Computed values

Task: estimate the GGA-PBEsol result for RuAl2 (I4/mmm).
Answer: volume 13.7 Å3/atom

Q: What does GGA-PBEsol give for orthorhombic V₃Co₆Zn₂Ga (Immm)?
A: The volume is 11.3 Å3/atom.

As measured, C (R-3m) at ambient pressure has a volume of 8.74 Å³/atom (diffraction).
Task: estimate the optB88-vdW result for rhombohedral graphite (C) (at 2 GPa).
Answer: volume 8.4 Å3/atom

Q: What does GGA-PBEsol give for rhombohedral InBNAs (R3m)?
A: The volume is 14.8 Å3/atom.

Q: What does r2SCAN+SOC give for monoclinic Hf₂ScCu₃Al₆ (C2/m)?
A: The volume is 15.9 Å3/atom.

In the lab, VPt3 (Pm-3m) shows a volume of 14.59 Å³/atom (diffraction).
Task: estimate the r²SCAN result for VPt3 (Fmmm).
Answer: volume 14.7 Å3/atom

Task: estimate the N12 result for orthorhombic ZnHg₃S₄ (Amm2).
Answer: volume 24.0 Å3/atom

Task: estimate the HSE result for InAl3N2P2 (P3m1).
Answer: volume 16.1 Å3/atom

Q: What does PET-OMat-S (machine-learned potential) give for PdNi8 (I4/mmm)?
A: The volume is 11.3 Å3/atom.

Task: estimate the N12 result for orthorhombic Ga₅AlP₄Bi₂ (Pmm2).
Answer: volume 23.3 Å3/atom

Task: estimate the GGA-PBEsol result for CrCo2 (Fmmm) (remark: doubtful: it relaxed to a cell whose proportions differ from the given one's by over 8%).
Answer: volume 10.3 Å3/atom

Task: estimate the HSE result for trigonal BaSrCu₂As₂ (P-3m1).
Answer: volume 23.9 Å3/atom

Task: estimate the r²SCAN result for IrB (Cmcm).
Answer: volume 10.4 Å3/atom

Measurements on AlN (P63mc) find a volume of 10.43 Å³/atom (diffraction).
Task: estimate the MEAM (force field) result for B1 AlN.
Answer: volume 8.6 Å3/atom

Q: What does SCAN+rVV10 give for orthorhombic GeSi₃ (Cmcm)?
A: The volume is 20.4 Å3/atom.

Task: estimate the r²SCAN result for SnSi3 (Imm2) (+0.8% uniaxial strain along [001]).
Answer: volume 23.5 Å3/atom

As measured, unstrained Cu2ZnGeSe4 (I-42m) has a volume of 21.73 Å³/atom (diffraction).
Q: What does DFT-LDA give for stannite Cu₂ZnGeSe₄ (I-42m) (-3.6% uniaxial strain along [100])?
A: The volume is 20.8 Å3/atom.

Q: What does vdW-DF give for tetragonal AuO (P4₂/mmc)?
A: The volume is 16.4 Å3/atom.

Q: What does GGA-PBEsol give for orthorhombic Ca₃SSe₂ (Immm)?
A: The volume is 24.4 Å3/atom.

Q: What does BLYP give for ScBiS3 (R3c)?
A: The volume is 25.6 Å3/atom.

Q: What does CAM-B3LYP give for trigonal Cd₃Mg₃Se₅Te (P3m1)?
A: The volume is 28.7 Å3/atom.

Task: estimate the PET-OMAD-S (machine-learned potential) result for YK2BiSeS3 (Pm).
Answer: volume 26.6 Å3/atom

Q: What does r²SCAN give for tetragonal AgCu₅ (P4/mmm)?
A: The volume is 12.5 Å3/atom.

Task: estimate the r²SCAN result for Cs2AgBiBr6 (Fm-3m) (+0.5% biaxial strain in the (001) plane).
Answer: volume 36.7 Å3/atom